DFT results

## Sr<sub>3</sub>In<sub>2</sub>O<sub>5</sub>Se in P4/mmm
HSE12s results
remark: without LO-TO splitting
highest Γ-point phonon frequency: 728 cm^-1

## LiSi<sub>2</sub>P<sub>3</sub> in Imm2
rev-vdW-DF2 results
remark: without LO-TO splitting
highest Γ-point phonon frequency: 509 cm^-1

## CdS in Cmc2<sub>1</sub>
GGA-PBEsol results
V/N: 24.9 Å³ per atom
observed: CdS (F-43m): volume 24.81 Å³/atom (diffraction)

## NaCaLaBr<sub>6</sub> in P3, -2.25% biaxial strain parallel to (11-20), zero out-of-plane strain
HSE06+BSE results
remark: doubtful
binding energy of the first direct exciton: 0.855 eV
optical gap (lowest bright exciton): 4.144 eV
BSE refractive index at 589 nm: 2.179

## Zn<sub>2</sub>AgGa in P4/mmm
r²SCAN+rVV10 results
remark: doubtful
average band velocity magnitude at E<sub>F</sub>: 11.60 10⁵ m/s

## SrYAgSe<sub>3</sub> in Cmcm
MACE-MPA-0 (machine-learned potential) results
remark: without LO-TO splitting
highest Γ-point phonon frequency: 186 cm^-1

## Ag<sub>3</sub>AsSe<sub>4</sub> in P-43m, ε<sub>biax</sub> = -2.4% in the (111) plane
HSE results
minimum optical phonon frequency ω<sub>min</sub> at the Γ point (imaginary modes negative): -26.36 cm^-1

## CaCdO<sub>2</sub> in P3<sub>1</sub>21
MACE-MPA-0 (machine-learned potential) results
minimum optical phonon frequency ω<sub>min</sub> at the Γ point (imaginary modes negative): 56.02 cm^-1

## Na2SrMgBi2 in P-4m2
MACE-MPA-0 (machine-learned potential) results
G<sub>VRH</sub>: 9.55 GPa
VRH Young's modulus: 24.78 GPa
elastic stiffness c11: 34.13 GPa
elastic stiffness c12: 10.58 GPa
elastic stiffness c13: 14.25 GPa
elastic stiffness c33: 38.51 GPa

## MgTiRhIn in F-43m
WC results
m<sub>h</sub>* (harmonic average over directions): 0.943 m_0

## Ga<sub>2</sub>BiAs in R3m
GGA-PBEsol results
elastic stiffness c33: 98.15 GPa
elastic stiffness c44: 24.07 GPa
VRH Poisson's ratio: 0.286
v<sub>L</sub> (polycrystal): 3.632 km s⁻¹
transverse elastic wave velocity in the polycrystal: 1.987 km s⁻¹
Debye temperature (elastic): 219.7 K

## Nb<sub>2</sub>Ga in P-62m
r²SCAN results
V/N: 17.3 Å³ per atom